Calculated properties

According to GGA-PBEsol, AgCu₃Pb₂Te₆ (space group P1) has a density of states within about 0.4 eV of the Fermi level of 0.522 states/eV per atom and an energy of mixing from Cu2PbTe3 and Ag2PbTe3 in the Imm2 structure of 0.659 meV/atom. According to SevenNet-l3i5 (machine-learned potential), MgHfO3 (space group R-3) has a lowest optical phonon at the zone centre (negative if imaginary) of 118.2 cm⁻¹. According to DFT-LDA, a (112̄0) slab of Hg₂Te₃Zn (space group P3m1) (film thickness 4.5 Å) has an electron affinity of 3.90 eV. According to rVV10, a neutral S vacancy (site 1 of 4) in Sn3PtS4Se4 (space group Pm) (24-atom cell, from the pure elements) has a defect formation energy of 1.23 eV. According to HSE, Y incorporated on the vanadium sublattice in L12 Pt₃V (sublattice concentration 1/8) has a density of states within about 0.4 eV of the Fermi level of 0.452 states/eV per atom, a spin polarisation near the Fermi level of 34.18 % and a largest spin moment on one atom of 1.947 μB. At the PET-OMAD-S (machine-learned potential) level, Ge₂MoPt₂Si (space group Pmc2₁) shows an energy of formation of -0.52 eV/atom. According to GGA-PBEsol, a (110) slab of Ag₄Mg₅Pd (space group P4/mmm) (film thickness 9.2 Å) has a surface energy of 1.05 J/m2. According to GGA-PBEsol, Pt4Ni4Ga (space group I4/mmm) has a bulk modulus of 242 GPa. According to GGA-PBEsol, a (112̄0) slab of BaPt (space group P6₃/mmc) (film thickness 10.0 Å) has a work function of 2.36 eV. At the HSE level, a neutral Zr-on-Zn antisite in ZrCo2Zn (space group P4/mmm) (32-atom cell, from the pure elements) (remark: doubtful: it includes the strain energy of another functional's geometry) shows a defect formation energy of 0.02 eV. According to HSE, a (010) slab of AuInLa (space group Pnma) (film thickness 9.6 Å) (remark: doubtful: the gap is so narrow that the bands may be crossed or inverted) has a calculated smallest direct gap of 0.097 eV. According to GGA-PBEsol, K4ZnAsP (space group R3m) has an energy of formation of -0.40 eV/atom. According to r²SCAN, CdNaS₃Sb (space group C2/c) has a lattice constant a of 8.235 Å, a lattice constant b of 8.281 Å and a lattice constant c of 17.08 Å. Experimentally, CdNaS3Sb (C2/c) has a = 8.133, b = 8.13, c = 17.26 Å (crystal structure refinement, on the paper's own axes). At the N12 level, a neutral Ir-on-Mg antisite (next to 1 Cu, 2 Ir, 5 La and 4 Mg) in Mg4La2IrCu (space group Amm2) (24-atom cell) shows a density of states within about 0.4 eV of the Fermi level of 0.636 states/eV per atom. At the r²SCAN+rVV10 level, Al substituting for Ga (14-fold site) in YRuGa3 (space group Pm-3m) (1 in 18) shows a substitution energy of 0.29 eV. According to r²SCAN, MAX-phase niobium gallium carbide has a volume of 14.4 Å³/atom.